| Formula | Symmetry | Functional | Result | measured |
|---|---|---|---|---|
| AsSe2 | R-3m | r2SCAN+D3(BJ) | density of states within about 0.2 eV of the Fermi energy 0.513 states/eV per atom | - |
| ZrSnS2Se2 | Cm | r2SCAN+D3(BJ) | density of states within about 0.2 eV of the Fermi energy 0.081 states/eV per atom | - |
| BaSr4Ca | Amm2 | BEEF-vdW | density of states within about 0.2 eV of the Fermi energy 1.471 states/eV per atom | - |
| dicobalt boride | I4/mcm | r2SCAN | density of states within about 0.2 eV of the Fermi energy 0.477 states/eV per atom; spin polarization near the Fermi level -51.34 %; maximum local spin moment 1.437 μB | ordered moment = 0.76 μB (tetragonal I4/mcm, for Co, magnetization) |